Computed values

| Compound | Symmetry | System | experiment | Theory | Atomic volume [A^3/atom] |
|---|---|---|---|---|---|
| CsRbCu2S4 | No. 12 | SL with (m, n) = (2, 2) | - | PBEsol | 33 |
| BaSrPt2AsP | No. 156 | SL with (m, n) = (1, 1) | - | PBEsol | 23 |
| ordered In0.25Ga0.75As | No. 25 | - | - | GFN1-xTB (tight binding) | 24 |
| Cu6GaSn | P-3m1 | 2 + 2 superlattice | - | WC | 13 |
| ordered Ta0.5Nb0.5C | No. 187 | - | - | PBE | 12 |
| ordered Ga0.75Al0.25As | No. 38 | - | - | r2SCAN | 23 |
| LaLuY2O6 | P3m1 | 2 + 2 superlattice | - | PBE | 14 |
| GaAlNAs | No. 156 | - | - | PET-OMat-S (machine-learned potential) | 17 |
| MnP-type PdSi | Pnma | - | volume = 14.51 Å³/atom (diffraction) | MACE-MPA-0 (machine-learned potential) | 15 |
| Cd2SSe | P63mc | - | - | PBEsol | 26 |
| NiPd | No. 187 | SL with (m, n) = (3, 3) | - | MEAM (force field) | 13 |
| MgZnS2 | P3m1 | - | - | LDA | 21 |
| Cd3HgSe2Te2 | P3m1 | - | - | LDA | 31 |
| galena (PbS) | Fm-3m | - | volume = 25.98 Å³/atom (200 K, diffraction) | PW91 | 27 |
| TaMo | No. 123 | SL with (m, n) = (3, 3) | - | EAM (force field) | 17 |
| Cd2BiCl | No. 187 | - | - | PET-MAD-S 1.6 (machine-learned potential) | 32 |